Calculated properties

formula	symmetry	case	experimental value	method	remark	result
H<sub>2</sub>CdO<sub>2</sub>	#164	biaxially strained by -0.8% in the (0001) plane	-	PBE+D3(BJ)	-	static dielectric constant 7.9
Ag5AsBr2	R-3m	at 1.5 GPa	-	vdW-DF-cx	-	density of states within about 0.2 eV of the Fermi level 0.224 states/eV per atom
hafnium nitride Hf<sub>3</sub>N<sub>2</sub>	#160	biaxially strained by +1.5% in the (0001) plane	-	DFT-PBE	-	strain normal to the (0001) plane -1.052 %
B2 TiCu	Pm-3m	started as P4/mmm	TiCu (amorphous): density = 6.25 g/cm³	DFT-PBEsol	-	density 6.587 g/cm³; mean distance to the nearest neighbour 2.632 Å; lattice constant a 3.040 Å; shortest distance from Cu to another atom 2.632 Å
Ti2Ge2TeO	P4mm	-	-	DFT-r2SCAN	doubtful	density of states within about 0.2 eV of the Fermi level 0.210 states/eV per atom
In<sub>3</sub>As<sub>2</sub>Sb	#1	-	-	DFT (LDA)	-	formation energy -0.16 eV/atom
Ga<sub>7</sub>PAs<sub>5</sub>Sb	#160	-	-	TPSS	doubtful: it includes the strain energy of another functional's geometry	formation energy -0.29 eV/atom
PbCr<sub>3</sub>O<sub>4</sub>F<sub>6</sub>	#225	-	-	PBE+U	-	largest spin moment on one atom 2.490 μB
Cs2TiCl6	Fm-3m	at 3 GPa	-	DFT-PBEsol	-	mean electron effective mass 1.93 m_e
molybdenum chromium sulfide MoCrS<sub>6</sub>	#6	-	-	PBE+D3(BJ)	-	mean distance from the S site to its first shell of neighbours 2.145 Å
Co<sub>5</sub>Ni<sub>2</sub>Cu intermetallic	#156	-	-	EAM (force field)	-	bulk modulus 168 GPa
SnSi3C2Ge2	Pm	-0.8% biaxial strain in the (010) plane	-	DFT-PBE	-	density of states within about 0.2 eV of the Fermi level 0.048 states/eV per atom
In<sub>2</sub>PI	#187	-	-	rev-vdW-DF2	-	hole mass (harmonic mean over directions) 4.787 m_e
V<sub>2</sub>MoRu intermetallic	#225	-	-	WC	without LO-TO splitting	highest zone-center phonon frequency 255 cm-1
CdHg2S3	Imm2	-	-	DFT-PBEsol	-	lowest optical phonon at the zone centre (negative if imaginary) 26.35 cm⁻¹
ordered In<sub>0.5</sub>Ga<sub>0.5</sub>Sb	#156	ε = -4.5% along [0001], all other strain components zero	-	DFT-PBEsol	-	mean distance to the nearest neighbour 2.652 Å; shortest distance from Sb to its first shell of neighbours 2.599 Å; longest distance from Sb to its first shell of neighbours 2.753 Å
ordered Li<sub>2</sub>Mg<sub>0.5</sub>Zn<sub>0.5</sub>Si<sub>0.5</sub>Ge<sub>0.5</sub>O<sub>4</sub>	#6	at 3 GPa	-	DFT-PBEsol	-	lattice constant a 4.908 Å; lattice constant b 6.146 Å; lattice constant c 5.370 Å; density 3.548 g/cm³; mean distance to the nearest neighbour 1.784 Å; shortest distance from Ge to its first shell of neighbours 1.755 Å
GaAl2N3	Cm	-	GaAl2N3 (alloy, P63mc): band gap = 4.87 eV (film, optical transmittance and reflectance)	GLLB-SC	-	computed smallest direct gap 5.242 eV
gallium iron oxide GaFeO<sub>3</sub>	#161	keeping the InFeO<sub>3</sub> lattice	unstrained GaFeO3 (orthorhombic Pc2_1n, Pna21): saturation moment per atom = 0.09 μB (ceramic, 5 K, vibrating sample magnetometry)	SCAN	-	net magnetic moment 1.00 μB/atom
TiSiO<sub>4</sub>	#216	-	-	AM05	-	volume 20.7 Å³/atom
half-Heusler LiZnN	-	biaxially strained by +1.6% in the (110) plane	-	CHGNet 0.3.0 (machine-learned potential)	-	energy relative to the unstrained cell 2.324 meV/atom; mean in-plane stress, positive in tension 2.172 GPa
antiperovskite Ca<sub>3</sub>SnO	#221	-	volume = 22.59 Å³/atom (diffraction)	MACE-MPA-0+D3(BJ) (machine-learned potential)	-	volume 22.2 Å³/atom
cubic spinel AgIn<sub>5</sub>S<sub>8</sub>	#216	-	-	PW91	-	volume 24.1 Å³/atom
yttrium gallium nitride YGaN<sub>2</sub>	#123	-	-	DFT (LDA)	doubtful	density of states within about 0.2 eV of the Fermi level 0.148 states/eV per atom
ordered PbZr<sub>0.5</sub>Ti<sub>0.5</sub>O<sub>3</sub>	#160	-	-	DFT-PBEsol	-	energy relative to the Pmm2 structure -3.23 meV/atom
NaCl-type HfC	-	-	bulk modulus = 241 GPa (298 K)	DFT-PBEsol	-	bulk modulus 256 GPa
tungsten selenide WSe<sub>2</sub>	-	2D form	-	DFT-PBE	-	computed band gap 1.55 eV
scandium phosphide ScP	#225	-	density = 3.364 g/cm³ (X-ray), a = 5.312 Å (NaCl type)	DFT (LDA)	-	density 3.570 g/cm³; mean distance to the nearest neighbour 2.604 Å; lattice constant a 5.208 Å; mean distance from the P site to its 6 nearest neighbours 2.604 Å
AgAlSeS	#24	-	-	PET-OMat-S+D3(BJ) (machine-learned potential)	-	formation energy -0.69 eV/atom
tungsten vanadium chromium nitride WV<sub>2</sub>CrN<sub>4</sub>	#164	-	-	DFT-PBE	-	density of states within about 0.2 eV of the Fermi level 0.394 states/eV per atom
MgVGa<sub>2</sub> intermetallic	#215	-	-	DFT-PBE	-	largest spin moment on one atom 2.480 μB
AlAsO4	P-421m	-	AlAsO4 (P3121): volume = 13.66 Å³/atom (diffraction)	PET-OMat-S (machine-learned potential)	-	volume 9.4 Å³/atom